crystal, method, remark, volume [A^3/atom], experimental value
rhombohedral BaTiO3, rigid-ion Morse (force field), doubtful, 13, volume = 12.85 Å³/atom (diffraction)